When monoclinic yttrium orthovanadate [P2/c, #13] (on the lattice of InVO4) is calculated with HSE12s, the calculated band gap is 4.02 eV. In the lab, unstrained YVO4 (I41/amd) shows a band gap of 3.8 eV.

We ran HISS on SiO2 [Ibam] (-2.4% biaxial strain in the (010) plane) and found that its calculated band gap is 8.82 eV. Measurements on unstrained SiO2 (amorphous, fused silica) find a band gap of 9.0 eV (298 K).

We ran HSE06 on tetragonal La2Rh4NiPdB2 [I4/mmm, #139] (+3% uniaxial strain along [001]) and found that its volume is 15.4 Å³ per atom.

When Ta2Nb4Mo3W3 [Cm] is calculated with r2SCAN, the density is 13.03 g/cm³, the mean distance to the nearest neighbour is 2.769 Å, the lattice constant a is 5.614 Å, the lattice constant b is 9.047 Å, the lattice constant c is 8.369 Å and the β of the conventional cell is 109.4 °.

We ran PET-OMat-S (machine-learned potential) on trigonal In2Ga2SbAs3 [P3m1, #156] and found that its elastic constant C44 is 21.94 GPa, its Poisson's ratio (Hill average) is 0.271, its Vickers hardness (empirical estimate) is 3.981 GPa, its longitudinal speed of sound in a polycrystal is 4.002 km/s, its transverse speed of sound in a polycrystal is 2.242 km/s and its elastic Debye temperature is 243.8 K.

When rhombohedral Pb4SSe2Te [R3m, #160] is calculated with PBEsol, the volume is 28.8 Å³ per atom.

When rhombohedral ZnPbF6 [R-3, #148] (+2% uniaxial strain along [1-100]) is calculated with HSE06, the calculated smallest direct gap is 4.140 eV, the energy relative to the unstrained cell is 0.489 meV/atom and the uniaxial stress, positive in tension is 0.524 GPa.

We ran HISS on Pb2TiNbO6 [P4/mmm] (-1% biaxial strain in the (001) plane) and found that its lowest optical phonon at the zone centre (negative if imaginary) is -41.23 cm⁻¹.

When rhombohedral LiScAlBiO6 [R3, #146] is calculated with PBEsol, the formation energy is -2.24 eV per atom.

When hexagonal SrPdAs [P63/mmc, #194] is calculated with r2SCAN, the volume is 23.8 Å³ per atom.

When rhombohedral V3W2 [R-3m, #166] is calculated with PET-OMAD-S (machine-learned potential), the lowest optical phonon at the zone centre (negative if imaginary) is 140.6 cm⁻¹.

We ran r2SCAN on orthorhombic TaBiV2O10 [Amm2, #38] (remark: doubtful: two programs disagree under PBEsol) and found that its electron effective mass is 2.47 electron masses.

When orthorhombic AgGaSeTe [I212121, #24] is calculated with PET-OMat-S (machine-learned potential), the volume is 28.7 Å³ per atom.

When HfTaIn4 [P4/mmm] (+2% biaxial strain in the (001) plane) is calculated with HISS+SOC, the calculated band gap is 0.00 eV.

When orthorhombic YGaO3 [Pcca, #54] is calculated with r2SCAN+D3(BJ)-ATM, the formation energy is -2.97 eV per atom.

We ran DD-PBE0 on hexagonal YTlSe2 [P63/mmc, #194] (+2% biaxial strain in the (0001) plane) and found that its calculated smallest direct gap is 2.663 eV.

We ran HSE06 on 2H-silicon carbide [P63mc, #186] (+4.5% shear strain between [1-100] and [11-20]) and found that its calculated band gap is 3.09 eV. As measured, unstrained SiC (2H, P63mc) has a band gap of 3.2 eV.

When orthorhombic MoAlO4 [Cmmm, #65] is calculated with PBEsol+DMFT, the largest lasting moment of a d shell in the paramagnet is 0.151 μB, the largest instantaneous moment of a d shell is 1.579 μB and the mass enhancement of the quasiparticles is 1.151.

When cubic V2WMo [Fm-3m, #225] (at 1.5 GPa) is calculated with LDA, the lowest optical phonon at the zone centre (negative if imaginary) is 200.2 cm⁻¹.

We ran r2SCAN on trigonal Zn3S2Te [P3m1, #156] and found that its hole mass (harmonic mean over directions) is 0.294 m_e.

We ran HISS on rhombohedral CdHgS2 [R3m, #160] and found that its calculated band gap is 1.46 eV.

We ran r2SCAN on tetragonal Ba3Ti2O6 [I4/mmm, #139] and found that its lowest optical phonon at the zone centre (negative if imaginary) is 63.95 cm⁻¹.

We ran r2SCAN on orthorhombic Al3P2As [C222, #21] (at 3 GPa) (remark: without LO-TO splitting) and found that its highest zone-center phonon is 462 cm⁻¹.

We ran r2SCAN on trigonal GaBAs2 [P3m1, #156] (+2.4% biaxial strain in the (0001) plane) (remark: without LO-TO splitting) and found that its highest zone-center phonon is 630 cm⁻¹.

When cubic nickel disilicide [Fm-3m, #225] (+3% uniaxial strain along [110]) is calculated with HSE06, the volume is 13.1 Å³ per atom. When unstrained NiSi2 (Fm-3m) is measured, the volume is 13.17 Å³/atom (diffraction).

When monoclinic Sn2PbGeSe2Te2 [Pm, #6] (-1.6% biaxial strain in the (001) plane) is calculated with r2SCAN+rVV10, the energy relative to the unstrained cell is 3.778 meV/atom and the mean in-plane stress, positive in tension is -1.344 GPa.

When trigonal MgCd2Bi2 [P-3m1, #164] is calculated with WC (remark: without LO-TO splitting), the highest zone-center phonon is 172 cm⁻¹.

When orthorhombic MoRu3 [Pmm2, #25] is calculated with LDA (remark: doubtful: it includes the strain energy of another functional's geometry), the energy relative to the P63/mmc structure is 36.51 meV/atom.

When rhombohedral MgAgCl3 [R-3, #148] (+3% biaxial strain in the (0001) plane) is calculated with r2SCAN, the volume is 22.8 Å³ per atom.

When trigonal platinum monogermanide [P3m1, #156] is calculated with vdW-DF3-opt1, the density of states within about 0.2 eV of the Fermi level is 0.532 states/eV per atom.

When hexagonal ZrAuGa [P-6m2, #187] is calculated with rev-vdW-DF2, the density of states within about 0.4 eV of the Fermi level is 0.425 states/eV per atom.

When hexagonal SnMgSe2 [P63mc, #186] is calculated with LDA, the calculated smallest direct gap is 1.466 eV.